Calculated properties

| formula | symmetry | case | observed | theory | remark | result |
|---|---|---|---|---|---|---|
| Sc2Pr2PbO7 | I4/mmm | external pressure of 4 GPa | - | DFT (PBEsol) | - | volume 13.4 Å³ per atom |
| VTe2 | P63mc | external pressure of 2 GPa | - | DFT-LDA | - | density of states within about 0.2 eV of the Fermi level 0.910 states/eV per atom |
| ordered SnSe0.25S0.75 | Pm | -1.2% (010) biaxial strain | - | N12 | - | energy relative to the unstrained cell 1.328 meV/atom; mean in-plane stress, positive in tension -0.572 GPa |
| CoNi2Pb | P4/mmm | - | - | SevenNet-l3i5 (machine-learned potential) | without LO-TO splitting | highest zone-center phonon frequency 216 cm⁻¹ |
| ordered In0.5Al0.5S | I-42d | - | - | HSE06 hybrid DFT | doubtful: it includes the strain energy of another functional's geometry | formation energy -0.81 eV per atom |
| AlWO4 | C2/m | - | - | DFT-LDA | doubtful | hole mass (harmonic mean over directions) 4.572 m_e |
| Ga2AgMn | P4/mmm | - | - | DFT (PBEsol) | without LO-TO splitting | highest zone-center phonon frequency 257 cm⁻¹ |
| NbRuIr2 | P4/mmm | - | - | optB88-vdW | - | bulk modulus 308 GPa |
| Sr2IrPtGa4 | Amm2 | - | - | DFT (PBEsol) | - | volume 21.1 Å³ per atom |
| Al4GaSc3N8 | Cm | +2% (010) biaxial strain | - | DFT (PBEsol) | - | mean electron effective mass 0.33 electron masses |
| Fe2YGe2 | I4/mmm | +2.25% (001) biaxial strain | unstrained Fe2YGe2 (ThCr2Si2 type, I4/mmm): band gap 0 eV (a metal, no gap) | r2SCAN meta-GGA | doubtful: it relaxed to a cell whose proportions differ from the given one's by over 8% | calculated band gap 0.00 eV |
| CO2 | Pbcn | - | - | r²SCAN+D3(BJ) | doubtful | hole mass (harmonic mean over directions) 3.047 m_e |
| Co2Ti | I41/amd | - | Co2Ti (Fd-3m): volume 12.55 Å³/atom (diffraction) | r2SCAN meta-GGA | doubtful | volume 12.0 Å³ per atom |
| Cu4Pt5Mo | P4/mmm | - | - | SevenNet-0 (machine-learned potential) | - | lowest optical phonon at the zone centre (negative if imaginary) 32.27 cm⁻¹ |
| cation-ordered rocksalt NbLi3O4 | - | - | volume 9.30 Å³/atom (295 K, diffraction) | r2SCAN meta-GGA | - | volume 9.2 Å³ per atom |
| Al3GaMg2O8 | R3m | +2.4% (10-10) biaxial strain | - | GW (G₀W₀@r²SCAN) | - | calculated smallest direct gap 6.051 eV |
| LiSr2CuO4 | P4/mmm | - | - | vdW-DF2 | without LO-TO splitting | highest zone-center phonon frequency 525 cm⁻¹ |
| TaCoNi2O6 | R3 | - | - | r2SCAN meta-GGA | - | volume 10.2 Å³ per atom |
| CrTi2N3 | I4/mmm | -1.5% (001) biaxial strain | - | DFT (PBEsol) | - | volume 8.8 Å³ per atom |
| CrS2 | R3m | - | - | TASK | - | calculated band gap 0.59 eV |
| Mn3Cr2V | P4/mmm | - | - | SOGGA | - | density of states within about 0.2 eV of the Fermi level 1.351 states/eV per atom |
| Cs2SnF6 | Fm-3m | - | - | DFT (PBEsol) | - | bulk modulus 14 GPa |
| TaZnAgO4 | I-4 | - | - | r²SCAN50 | - | calculated smallest direct gap 7.600 eV |
| CdZnMg4O6 | C2 | uniaxial [010] strain of +2%, laterally clamped | - | HSE06 hybrid DFT | - | calculated smallest direct gap 3.905 eV; hole mass (harmonic mean over directions) 0.900 m_e; energy relative to the unstrained cell 3.525 meV/atom; uniaxial stress, positive in tension 5.809 GPa |
| LiNa2SbS4 | C2 | - | - | r2SCAN meta-GGA | - | mean electron effective mass 0.76 electron masses |
| ZnHf2C | Cmcm | - | - | DFT (PBEsol) | - | volume 15.3 Å³ per atom |
| Re4WTi5 | P4/mmm | external pressure of 4 GPa | - | DFT (PBEsol) | - | volume 14.6 Å³ per atom |
| Pt10ZnTiP2 | I4/mmm | - | - | r2SCAN meta-GGA | - | density of states within about 0.4 eV of the Fermi level 0.285 states/eV per atom |
| ScYGe | I4/mmm | - | - | BEEF-vdW | - | volume 23.3 Å³ per atom |
| Nb3Al2Mo4 | P-3m1 | - | - | r2SCAN meta-GGA | - | density of states within about 0.2 eV of the Fermi level 0.587 states/eV per atom |
| Mg2SiO4 | P-3m1 | - | - | SOGGA | - | median energy of the optical transitions 11.75 eV |
| BeHgZn2Te4 | R3m | - | - | WC | - | calculated band gap 0.53 eV |